Cd1 S1 Se1 Zn1 (space group R3m), (11-20) surface plane, 10.0 Å film by PBE+D3(BJ) → ionisation energy 5.70 eV
Ga1 In1 Te2 (space group P63mc), two-dimensional crystal, 1 layer by PBE+D3(BJ) (remark: doubtful) → ionisation energy 5.24 eV
Mo1 Se1 Te1 (space group P63mc), two-dimensional crystal, 2 layers by r2SCAN meta-GGA (remark: doubtful) → ionisation energy 4.24 eV
Cu3 In1 O2 (space group R-3m), (0001) surface plane, 13.1 Å film by PBE+U → ionisation energy 4.46 eV
TiSiO4 (space group Cmmm), (010) surface, 9.4 Å film by DFT (PBE) → ionisation energy 7.29 eV
YAlO3 (space group R-3c), (11-20) surface, 10.5 Å film by DFT-LDA → ionisation energy 6.91 eV
HfZrO4 (space group Pmmn), (100) surface, 5.4 Å film by PBE0@PBE → ionisation energy 6.21 eV
MgZnSe2, (11-20) film, about 10 Å thick by r2SCAN meta-GGA → ionisation energy 6.26 eV
Ba1 Cl1 P1 (space group Cc), (010) surface plane, 4.7 Å film by DFT (PBEsol) → ionisation energy 3.74 eV
Al1 As2 In2 Sb1 (space group Imm2), (100) surface plane, 6.5 Å film by HSE06+D3(BJ) → ionisation energy 5.27 eV
4H-SiC (space group P63mc), (10-10) surface, 5.4 Å film, hydrogen-capped by r2SCAN meta-GGA → ionisation energy 5.29 eV
Bi2Sb4Te9 (space group C2/m), sheet, 1 layer by PBE+D3(BJ) → ionisation energy 5.02 eV
Al1 N1, neutral point defect V_N in a sheet, 32-atom cell by HSE06+D3(BJ) → ionisation energy 2.91 eV
Ag3 Cs1 S2 (space group C2/m), (100) surface plane, 21.9 Å film by DFT-LDA → ionisation energy 4.20 eV
3R-MoS2, two-dimensional crystal, 3 layers by rev-vdW-DF2 (remark: doubtful) → ionisation energy 5.40 eV [lab value: MoS2 (2H monolayer, P63/mmc): ionisation energy 6.02 eV (monolayer, UPS)]
In4GaSb5 (space group Imm2), (100) surface, 4.6 Å film by DFT (PBEsol) → ionisation energy 4.82 eV
CdCl2-type MgCl2, two-dimensional crystal, 3 layers by PBE+D3(BJ) → ionisation energy 8.11 eV
W3Se4S2, sheet by DFT (PBEsol) → ionisation energy 5.29 eV
SnO2, (010) film, about 12 Å thick by DFT (PBE) → ionisation energy 7.26 eV
Cd1 S2 Zn1 (space group R3m), (11-20) surface plane, 8.0 Å film by PW91+U → ionisation energy 6.25 eV
InGaAlP3 (space group Imm2), (010) surface, 5.9 Å film by BLYP+D3 → ionisation energy 4.88 eV
In3 N1 P2 (space group P3m1), (11-20) surface plane, 7.9 Å film by r2SCAN+D4 → ionisation energy 5.40 eV
Ga1 In3 S1 Se3, two-dimensional crystal by DFT (PBEsol) → ionisation energy 6.03 eV
MgZn3S2Te2 (space group P3m1), (11-20) surface, 10.4 Å film by DFT (PBE) → ionisation energy 5.29 eV
Ag1 P2 S6 Sc1 (space group P-31c), two-dimensional crystal, 2 layers by r2SCAN+D3(BJ) → ionisation energy 6.36 eV
ordoñezite (ZnSb2O6), (100) surface plane, 7.0 Å film by DFT (PBEsol) → ionisation energy 8.11 eV
Mg2 S3 Se2 Zn3 (space group R3m), (11-20) surface plane, 7.9 Å film by PW91 → ionisation energy 6.07 eV
Al2 Se1 Te1 (space group R3m), two-dimensional crystal, 1 layer by PBE+D3(BJ) (remark: doubtful) → ionisation energy 5.16 eV
O2 Ti1 (space group Pnma), (010) surface plane, 7.5 Å film by DFT (PBE) → ionisation energy 7.70 eV [lab value: O2 Ti1 (phase not stated): ionisation energy 7.3 eV]
wurtzite ZnS (space group P63mc), (11-20) surface, 5.8 Å film by HSE06@PBE → ionisation energy 7.08 eV [lab value: ZnS (phase not stated): ionisation energy 7.5 eV (photothreshold)]
Ga1 P1, (110) surface plane, 7.7 Å film by HSE06@PBE → ionisation energy 5.80 eV [lab value: ionisation energy 5.98 eV (single crystal, (110) face, 1x1 surface)]
Ag2Cu3Cl4Br (space group R3m), (11-20) surface, 5.9 Å film by DFT-LDA → ionisation energy 5.81 eV